Computed values

With PET-MAD-S 1.6 (machine-learned potential), we obtain for RaMgBiH (P3m1) a Hill-averaged shear modulus G$_H$ of 14.83 GPa, a VRH-averaged elastic modulus E of 38.95 GPa, a C$_{11}$ of 61.43 GPa, a C$_{12}$ of 24.86 GPa, a C$_{13}$ of 25.05 GPa and a C$_{33}$ of 43.58 GPa. Calculations on chalcopyrite AgAlS2 (I-42d) with TM yield a mean atomic volume of 20.9 Å3/atom. Measurements on AgAlS2 (I-42d) find a volume of 20.80 Å³/atom (diffraction). Calculations on VPb$_2$Br$_6$ (C2/m, no. 12) with DFT-LDA yield a magnetic moment per atom of 0.33 μB/atom. Calculations on Zr$_2$WNi (P4/mmm, no. 123) with RPA@r²SCAN yield a formation energy per atom of -0.10 eV/atom. Calculations on CoC$_2$N$_2$S$_2$ (C2/m, no. 12) (under 2 GPa pressure) with rVV10 yield a magnetic moment per atom of 0.14 μB/atom. With r2SCAN meta-GGA, we obtain for ordered SrSe$_{0.8}$Te$_{0.2}$ (Immm, no. 71) (with the lattice vectors of Ba$_5$Se$_4$Te) a lowest zone-center optical phonon frequency (negative if imaginary) of 41.41 cm⁻¹, an average electronic part of the relative permittivity of 4.573 and a n$_{avg}$ (long-wavelength limit, mean over directions) of 2.138. Calculations on Al$_5$PAs$_3$Sb (R3m, no. 160) with r2SCAN meta-GGA yield a mean atomic volume of 23.6 Å3/atom. With r2SCAN meta-GGA, we obtain for Cs$_3$H$_2$F (Immm, no. 71) ((001) biaxial strain, ε = +0.75%) an E$_{strain}$ of 0.276 meV atom⁻¹ and an average in-plane normal stress (+ tensile, − compressive) of 0.192 GPa. Calculations on SrMg2P2 (P-3m1) with DFT (PBEsol) yield a mean atomic volume of 22.8 Å3/atom. Calculations on L12 Mn$_3$Ge with LAK yield a magnetic moment per atom of 2.94 μB/atom. Experiment gives Mn3Ge (D0_22, I4/mmm) a saturation moment per atom of 0.23 μB (298 K, composition Mn3.4Ge). With DFT (PBEsol), we obtain for CuGaSeS (Cc, no. 9) a compression modulus of 79 GPa. Calculations on ZnHg2TeSSe (P21) with HSE06 hybrid DFT yield a theoretical band gap E$_g$ of 0.85 eV. With HSE06+D3(BJ), we obtain for ordered AlTe$_{0.75}$S$_{0.25}$ (Cm, no. 8) a formation energy per atom of -0.51 eV/atom. Calculations on Ca$_2$HfTaSb$_4$ (P2/m, no. 10) with DFT (PBEsol) yield a mean atomic volume of 26.0 Å3/atom. With MACE-MPA-0 (machine-learned potential), we obtain for Gd$_2$MnNi$_2$ (Immm, no. 71) (remark: doubtful: it relaxed to a cell whose proportions differ from the given one's by over 8%) a compression modulus of 69 GPa. With DFT-LDA, we obtain for Y$_4$HfZrZn$_6$ (C2/m, no. 12) a mean atomic volume of 19.2 Å3/atom. With BEEF-vdW, we obtain for CaPbC$_4$N$_4$S$_4$ (C2, no. 5) a formation energy per atom of -0.29 eV/atom. Calculations on AgAl$_3$P$_2$Se$_2$ (P-4m2, no. 115) with PET-OMAD-S (machine-learned potential) yield a Hill-averaged shear modulus G$_H$ of 28.83 GPa, a VRH-averaged elastic modulus E of 76.04 GPa, a C$_{11}$ of 117.4 GPa, a C$_{12}$ of 34.75 GPa, a C$_{13}$ of 56.60 GPa and a C$_{33}$ of 98.53 GPa. Calculations on TiPt2S2Se4 (P3m1) (-1.5% biaxial strain in the (0001) plane) with GFN1-xTB (tight binding) (remark: doubtful: it relaxed to a cell whose proportions differ from the given one's by over 8%) yield a density of states N(E) averaged over approximately E$_F$ ± 0.2 eV of 1.154 states/eV per atom, an E$_{strain}$ of 2.526 meV atom⁻¹ and an average in-plane normal stress (+ tensile, − compressive) of -1.342 GPa. With DFT (PBEsol), we obtain for Fr$_3$ScF$_6$ (I4/m, no. 87) an average electronic part of the relative permittivity of 2.523, a n$_{avg}$ (long-wavelength limit, mean over directions) of 1.588 and a n$_e$ − n$_o$ of 0.012. Calculations on Sn$_5$Si$_2$C (P3m1, no. 156) (under 8 GPa pressure) with optB86b-vdW yield a density of states N(E) averaged over approximately E$_F$ ± 0.2 eV of 0.287 states/eV per atom. With HSE06 hybrid DFT, we obtain for SnGe$_2$STe$_2$ (P3m1, no. 156) (under 2 GPa pressure) a theoretical band gap E$_g$ of 0.70 eV. Calculations on α-Ta2C (P-3m1) with vdW-DF-C09 (remark: doubtful) yield an average band velocity magnitude at E$_F$ of 4.083 10⁵ m/s. With MS2, we obtain for Sr$_4$Ag (Pm-3m, no. 221) a mean atomic volume of 49.4 Å3/atom.